Calculations on the (110) face of orthorhombic SrScAgSSe₂ in Cmcm (7.7-Å-thick slab) with DFT-HSE06 yield a theoretical VBM–CBM gap of 2.65 eV.
With DFT-HSE06, we obtain for orthorhombic MgAs₂ in Pna2₁ a theoretical VBM–CBM gap of 1.81 eV.
With MGGAC, we obtain for the (11-20) surface of SrCuAs in P63/mmc (8.4 Å film) a theoretical VBM–CBM gap of 1.09 eV.
Calculations on the (100) face of orthorhombic Pd₂PtSn₂ in Cmc2₁ (6.5-Å-thick slab) with r2SCAN+D3(BJ)-ATM yield a theoretical VBM–CBM gap of 0.00 eV.
With HSE03, we obtain for the (101) surface of LaCoSb2 in P4/nmm (8.0 Å film) a theoretical VBM–CBM gap of 0.00 eV.
With DFT-HSE06, we obtain for an atomically thin sheet of monoclinic AgCrP₂S₆ in P2/c (1 monolayer) (remark: not the ground state) a theoretical VBM–CBM gap of 2.29 eV. In experiments on bulk AgCrP2S6 (P2/c), the optical gap is 1.32 eV (300 K, absorption onset from transmission and reflection).
With vdW-DF2, we obtain for monoclinic Sr₄Ni₂AgAuAl₈ in Cm a theoretical VBM–CBM gap of 0.00 eV.
With HISS, we obtain for triclinic La₄CoNi₃O₁₀ in P1̄ a theoretical VBM–CBM gap of 3.34 eV.